Computed values

According to DFT-r2SCAN, Y9C in P6_3/mcm, No. 193 has a max. atomic moment of 0.49 Bohr magnetons, a Js of 0.00 T, an unsigned degree of spin polarisation at EF of 0.00 % and a min(E_non-FM) − EFM of -50 meV per magnetic atom.
At the DFT-r2SCAN level, SrSn2As2 in R-3m, No. 166 shows a mean atomic volume of 28.0 Å³ per atom. Experimentally, SrSn2As2 (R-3m) has a volume of 27.27 Å³/atom (diffraction).